crystal	space group	case	theory	remark	volume per atom [Å^3/atom]	measured
cubic Cs2ZnGeCl6	Fm-3m, No. 225	-	HSE06	-	28	-
L12 MnPt3	Pm-3m, No. 221	-	LDA	-	14	volume = 14.83 Å³/atom (diffraction)
trigonal Pd3MgCu2	P-3m1, No. 164	-	r²SCAN	-	14	-
orthorhombic ordered Ba0.5Sr0.25Ca0.25Se	Cmmm, No. 65	-	LDA	-	31	-
cubic W2Rh	Fd-3m, No. 227	-	HISS	-	16	-
tetragonal Ba3SiO5	I4/mcm, No. 140	-	r2SCAN+D3(BJ)	-	16	volume = 16.62 Å³/atom (diffraction)
tetragonal Li2SrSnTe4	I-42m, No. 121	-	MACE-MPA-0 (machine-learned potential)	-	33	-
tetragonal La6MnZnN2	I4/mmm, No. 139	-	GGA-PBEsol	-	23	-
monoclinic LiAs3O8	C2/m, No. 12	-	vdW-DF3-opt1	doubtful: it relaxed to a cell whose proportions differ from the given one's by over 8%	11	-
rhombohedral ordered CdS0.25Se0.25Te0.5	R-3m, No. 166	at 1.5 GPa	LDA	-	23	-
orthorhombic ordered Cd0.6Hg0.4S0.8Te0.2	Imm2, No. 44	+3% (100) biaxial strain	PET-MAD-S 1.6 (machine-learned potential)	-	28	-
CsCaAs	P4/nmm	-	optB88-vdW	-	36	-
monoclinic ordered InTeBr0.5I0.5	Cm, No. 8	-	optPBE-vdW	-	40	-
NiCuAl2	R3m	-	HSE12s+SOC	-	13	-
monoclinic Y2AsPSe8	C2, No. 5	-	r2SCAN+D3(BJ)	-	26	-
Be2Hg4TeSe5	Cm	-	r²SCAN	-	26	-
In3GaSb4	I-42m	-	r²SCAN	-	34	-
AgCuIn	I4mm	-1.5% biaxial strain in the (100) plane	PET-MAD-S 1.6 (machine-learned potential)	-	17	-
tetragonal Mg4CuGa	I422, No. 97	-3% (100) biaxial strain	r2SCAN+SOC	-	18	-
rhombohedral Al6BAs7	R3m, No. 160	-	r2SCAN+D3(BJ)-ATM	-	21	-
Ba2LaRuO6	P-1	+1% biaxial strain in the (100) plane	HSE06	not the ground state	16	unstrained Ba2LaRuO6 (P-1): volume = 15.59 Å³/atom (diffraction)
AlBN2	R3m	at 1.5 GPa	PET-OMat-S (machine-learned potential)	-	8	-
rhombohedral ordered Cd0.75Hg0.25Se	R3m, No. 160	-	PET-OMat-S (machine-learned potential)	-	30	-
tetragonal Mg3GeSe4	I-42m, No. 121	-	TM	-	27	-